Simulation summary

compound & symmetry & system & method & remark & result & measured \\
\hline
SnSi2 & C2/m & - & DFT (PBE) & - & volume 25.0 Å³/atom & - \\
Pb$_3$Cd$_3$STe$_5$ & Pmmm & - & SevenNet-0 (machine-learned potential) & - & softest optical mode frequency at q = 0 (negative if unstable) -112.5 1/cm & - \\
Fe$_3$NiB$_2$ & Fmm2 & +3.6% shear strain between [100] and [010] & DFT (PBEsol) & - & magnetic moment per atom 0.97 Bohr magnetons per atom & - \\
ordered In$_{0.5}$Ga$_{0.5}$Sb$_{0.5}$As$_{0.5}$ & R3m & - & r2SCAN meta-GGA & - & N(E) within ~0.2 eV of E$_F$ 0.035 states/eV per atom & - \\
SnSiO4 & C2 & +3% uniaxial strain along [001], other dimensions held & DFT (PBE) & doubtful & direction-averaged hole mass m$_h$ (harmonic mean) 6.589 mₑ & - \\
SnPtS4 & P2/m & - & DFT-LDA & doubtful: it includes the strain energy of another functional's geometry & enthalpy of formation -0.57 eV/atom & - \\
Ge$_3$Sn$_2$C$_3$ & P3m1 & at 6 GPa & rev-vdW-DF2 & - & relative volume change -7.015 % & - \\
MoS$_2$ & - & freestanding sheet, -1.2% biaxial strain in its plane & DFT (PBEsol) & - & average nearest-neighbour interatomic distance 2.383 Å; thickness between the outermost atoms 3.144 Å; distance from sulfur to the closest atom in its first coordination shell 2.383 Å; longest S bond length in the first coordination shell 2.383 Å & - \\
NaLaAsI & P4/mmm & - & GW (G0W0 from PBE) & - & calculated band-gap energy 0.26 eV & - \\
Zr$_2$V$_3$N$_5$ & R-3m & - & DFT (PBE) & - & mass density 6.670 g/cm3; average nearest-neighbour interatomic distance 2.143 Å; unit-cell edge length a 3.073 Å; c-axis length 37.01 Å; average V-site bond length (6 nearest neighbors) 2.104 Å & - \\
ReSTe & - & sheet & DFT (PBE) & doubtful & electron work function 4.55 eV & - \\
InCrF$_4$ & P-43m & - & DFT (PBEsol) & - & magnetic moment per atom 0.50 Bohr magnetons per atom & - \\
1T-HfSe2 & P-3m1 & +4.5% shear strain between [11-20] and [0001] & WC & doubtful: the gap is so narrow that the bands may be crossed or inverted & calculated direct band gap 1.215 eV & unstrained HfSe2 (1T, P-3m1): smallest direct gap 2.02 eV (reflectivity) \\
MoReS4 & C2/m & - & DFT-LDA & doubtful: it includes the strain energy of another functional's geometry & enthalpy of formation -0.86 eV/atom & - \\
CoNiGeSi & P2$_1$/m & -1.5% biaxial strain in the (001) plane & DFT (PBEsol) & - & longest Ge bond length in the first coordination shell 2.645 Å; lattice strain perpendicular to the (001) planes 1.601 % & - \\
ScAlN2 & I41/amd & - & DFT (PBE) & - & total-energy difference E − E_C2/m -13.56 meV atom⁻¹ & - \\